Simulation summary

Task: estimate the r2SCAN+D3(BJ) result for GeSn3S6Te2 (P3m1, no. 156).
Answer: lattice constant a 3.693 Å, c-axis length 24.64 Å, density ρ 4.998 g/cm^3, average nearest-neighbor distance 2.609 Å, shortest Ge–X distance (X in the first shell) 2.496 Å and d_max from Ge to its first coordination shell 2.496 Å

Q: What does PBEsol give for HfZrFe7 (Cm, no. 8)?
A: The lattice constant a is 4.758 Å, the b is 8.244 Å, the c-axis length is 6.196 Å, the density ρ is 9.339 g/cm^3, the average nearest-neighbor distance is 2.493 Å and the interaxial angle β in the conventional cell is 104.8 deg.

Q: What does PBEsol give for CaRuFeP2 (I-4m2, no. 119)?
A: The lattice constant a is 3.918 Å, the c-axis length is 9.656 Å, the density ρ is 5.803 g/cm^3 and the average nearest-neighbor distance is 2.420 Å.

Q: What does PBEsol give for MgPd5Al4 (P4/mmm, no. 123)?
A: The lattice constant a is 3.048 Å, the c-axis length is 15.54 Å, the density ρ is 7.642 g/cm^3 and the average nearest-neighbor distance is 2.625 Å.

Q: What does PBEsol give for CrCo7 (P4/mmm, no. 123) (+1.5% (001) biaxial strain) (remark: doubtful)?
A: The lattice constant a is 4.974 Å, the c-axis length is 3.385 Å, the density ρ is 9.212 g/cm^3, the average nearest-neighbor distance is 2.440 Å, the shortest Co–X distance (X in the first shell) is 2.438 Å and the d_max from Co to its first coordination shell is 2.491 Å.

Q: What does r2SCAN give for Mo2Ru5 (R-3m, no. 166)?
A: The lattice constant a is 2.712 Å, the c-axis length is 46.67 Å, the density ρ is 11.68 g/cm^3 and the average nearest-neighbor distance is 2.693 Å.

Q: What does rev-vdW-DF2 give for W2VS4Se2 (P3m1, no. 156) (AFM, alternating (0001) planes)?
A: The lattice constant a is 3.206 Å, the c-axis length is 19.32 Å, the density ρ is 6.803 g/cm^3 and the average nearest-neighbor distance is 2.438 Å.

Task: estimate the HSE06 result for CaCdNb4O12 (C2/m, no. 12) (-1.5% [010] uniaxial strain).
Answer: lattice constant a 11.15 Å, b 8.969 Å, c-axis length 5.289 Å, density ρ 5.090 g/cm^3, average nearest-neighbor distance 2.010 Å and shortest Nb–X distance (X in the first shell) 1.955 Å

Q: What does PBEsol give for MnCo3Pd (Imm2) (remark: doubtful)?
A: The lattice constant a is 2.527 Å, the b is 3.465 Å, the c-axis length is 12.82 Å, the density ρ is 10.00 g/cm^3 and the average nearest-neighbor distance is 2.409 Å.

Task: estimate the HSE06+D3 result for CTe2 (Pbcn, no. 60) (-1.2% (001) biaxial strain).
Answer: lattice constant a 6.539 Å, b 8.482 Å, c-axis length 8.234 Å, density ρ 3.886 g/cm^3, average nearest-neighbor distance 1.896 Å and shortest Te–X distance (X in the first shell) 1.896 Å

Task: estimate the r2SCAN result for Rh2Pd3 (R-3m, no. 166) (+1.6% [1-100] uniaxial strain).
Answer: lattice constant a 2.768 Å, c-axis length 33.29 Å, density ρ 11.98 g/cm^3, average nearest-neighbor distance 2.683 Å, shortest Pd–X distance (X in the first shell) 2.722 Å and d_max from Pd to its first coordination shell 2.783 Å

Task: estimate the r2SCAN result for CaIn5O8 (F-43m, no. 216) (P = 15 GPa).
Answer: lattice constant a 9.027 Å, density ρ 6.702 g/cm^3, average nearest-neighbor distance 2.129 Å, shortest O–X distance (X in the first shell) 2.111 Å, d_max from O to its first coordination shell 2.178 Å and relative volume change -8.460 %

Q: What does r2SCAN give for TiSn3S4Te4 (C2, no. 5) (-1.5% (100) biaxial strain)?
A: The lattice constant a is 13.06 Å, the b is 7.683 Å, the c-axis length is 7.605 Å, the density ρ is 5.221 g/cm^3, the average nearest-neighbor distance is 2.624 Å and the shortest S–X distance (X in the first shell) is 2.396 Å.

Q: What does r2SCAN give for Sc6BC (P2/m) (+1.6% biaxial strain in the (001) plane)?
A: The lattice constant a is 6.170 Å, the b is 3.305 Å, the c-axis length is 8.427 Å, the density ρ is 2.867 g/cm^3, the average nearest-neighbor distance is 2.558 Å and the shortest B–X distance (X in the first shell) is 2.413 Å.

Q: What does HSE06 give for Ge2SiN4 (I-42d, no. 122)?
A: The lattice constant a is 6.708 Å, the c-axis length is 6.591 Å, the density ρ is 5.137 g/cm^3, the average nearest-neighbor distance is 1.767 Å, the shortest Ge–X distance (X in the first shell) is 1.842 Å and the d_max from Ge to its first coordination shell is 1.842 Å.

Task: estimate the r2SCAN result for CaIrGaSn (Cmc21, no. 36) (P = 0.5 GPa).
Answer: lattice constant a 4.272 Å, b 10.57 Å, c-axis length 7.263 Å, density ρ 8.518 g/cm^3, average nearest-neighbor distance 2.718 Å and shortest Ga–X distance (X in the first shell) 2.607 Å

Q: What does r2SCAN give for ZrPt6Cu (P4/mmm, no. 123) (P = 16 GPa)?
A: The lattice constant a is 3.886 Å, the c-axis length is 7.691 Å, the density ρ is 18.94 g/cm^3, the average nearest-neighbor distance is 2.706 Å, the shortest Cu–X distance (X in the first shell) is 2.692 Å and the d_max from Cu to its first coordination shell is 2.748 Å.

Task: estimate the r2SCAN result for Sc2Ni2Ge3 (Cmcm).
Answer: lattice constant a 3.935 Å, b 17.03 Å, c-axis length 6.564 Å, density ρ 6.421 g/cm^3, average nearest-neighbor distance 2.480 Å and shortest Ni–X distance (X in the first shell) 2.345 Å

Task: estimate the HSE06 result for CsClF6 (R-3, no. 148).
Answer: lattice constant a 7.945 Å, c-axis length 8.020 Å, density ρ 3.208 g/cm^3 and average nearest-neighbor distance 1.951 Å

Q: What does PBEsol give for Ti2FeIr2CuGa2 (P-4m2) (P-4m2 order with 100% unlike pairs)?
A: The lattice constant a is 4.225 Å, the c-axis length is 6.043 Å, the density ρ is 11.38 g/cm^3 and the average nearest-neighbor distance is 2.583 Å.

Task: estimate the r2SCAN result for RuCo2Ni2Si10 (R3m) (-1.2% uniaxial strain along [0001]).
Answer: lattice constant a 3.793 Å, c-axis length 47.08 Å, density ρ 5.240 g/cm^3, average nearest-neighbor distance 2.299 Å, shortest Ru–X distance (X in the first shell) 2.379 Å and d_max from Ru to its first coordination shell 2.506 Å

Q: What does HSE06 give for Ag4CdHgSn2S4Se4 (P1, no. 1) (P = 2 GPa)?
A: The lattice constant a is 7.296 Å, the b is 7.328 Å, the c-axis length is 8.218 Å, the density ρ is 5.800 g/cm^3, the average nearest-neighbor distance is 2.480 Å and the shortest Sn–X distance (X in the first shell) is 2.403 Å.

Q: What does PBEsol give for AuSn4InSb4 (P2, no. 3) (P = 3 GPa)?
A: The lattice constant a is 6.511 Å, the b is 6.420 Å, the c-axis length is 6.530 Å, the density ρ is 8.370 g/cm^3, the average nearest-neighbor distance is 2.888 Å and the shortest Au–X distance (X in the first shell) is 2.852 Å.

Q: What does r2SCAN give for ZrTi4Ir (C2/m, no. 12) (+0.75% (001) biaxial strain)?
A: The lattice constant a is 9.886 Å, the b is 4.561 Å, the c-axis length is 5.577 Å, the density ρ is 7.538 g/cm^3, the average nearest-neighbor distance is 2.664 Å and the shortest Zr–X distance (X in the first shell) is 2.788 Å.

Q: What does r2SCAN give for InAl5P6 (C222, no. 21)?
A: The lattice constant a is 5.541 Å, the b is 16.61 Å, the c-axis length is 5.540 Å, the density ρ is 2.837 g/cm^3, the average nearest-neighbor distance is 2.384 Å and the shortest P–X distance (X in the first shell) is 2.366 Å.

Q: What does r2SCAN give for Al3B3Sb4As2 (P3m1, no. 156) (-2.4% (0001) biaxial strain)?
A: The lattice constant a is 3.828 Å, the c-axis length is 19.87 Å, the density ρ is 4.939 g/cm^3, the average nearest-neighbor distance is 2.326 Å, the shortest Al–X distance (X in the first shell) is 2.395 Å and the d_max from Al to its first coordination shell is 2.667 Å.

Task: estimate the r2SCAN result for Pt3In (I4/mmm, no. 139) (+2.4% [110] uniaxial strain).
Answer: lattice constant a 4.127 Å, c-axis length 7.699 Å, density ρ 17.73 g/cm^3, average nearest-neighbor distance 2.822 Å, shortest In–X distance (X in the first shell) 2.822 Å and d_max from In to its first coordination shell 2.955 Å
Experimentally, unstrained Pt3In (yixunite, Pm-3m) has a density of 18.33 g/cm³ (given as specific gravity).

Q: What does r2SCAN give for Al2TiO5 (Pnnm, no. 58)?
A: The lattice constant a is 7.827 Å, the b is 8.206 Å, the c-axis length is 5.823 Å, the density ρ is 3.229 g/cm^3, the average nearest-neighbor distance is 1.826 Å and the shortest Ti–X distance (X in the first shell) is 1.781 Å.
In experiments on Al2TiO5 (phase not stated), the density is 3.67 g/cm³ (298 K, orthorhombic).

Task: estimate the r2SCAN+D3(BJ) result for ZrTiSe2Te2 (P3m1, no. 156) (P = 4.5 GPa).
Answer: lattice constant a 3.681 Å, c-axis length 12.12 Å, density ρ 6.446 g/cm^3, average nearest-neighbor distance 2.657 Å, shortest Ti–X distance (X in the first shell) 2.526 Å and d_max from Ti to its first coordination shell 2.758 Å

Q: What does HSE06+D3 give for alpha-KrF2?
A: The lattice constant a is 4.270 Å, the c-axis length is 6.584 Å, the density ρ is 3.369 g/cm^3, the average nearest-neighbor distance is 1.878 Å, the shortest F–X distance (X in the first shell) is 1.878 Å and the d_max from F to its first coordination shell is 1.878 Å.
Experiment gives it a = 4.179, c = 6.489 Å (single crystal, 148 K, single-crystal X-ray diffraction). Experiment gives KrF2 (tetragonal) a density of 3.24 g/cm³ (298 K).

Q: What does HSE06+D3 give for beta-acetonitrile (C2H3N) (remark: doubtful: two programs disagree under rVV10)?
A: The lattice constant a is 6.001 Å.
As measured, it has a = 6.187, b = 5.282, c = 7.887 Å (206 K, diffraction, on the paper's own axes).

Q: What does HSE06 give for Ga6AlPSb6 (Imm2, no. 44) (-3% (001) biaxial strain)?
A: The lattice constant a is 4.147 Å, the b is 29.04 Å, the c-axis length is 6.184 Å, the density ρ is 5.382 g/cm^3, the average nearest-neighbor distance is 2.547 Å and the shortest P–X distance (X in the first shell) is 2.379 Å.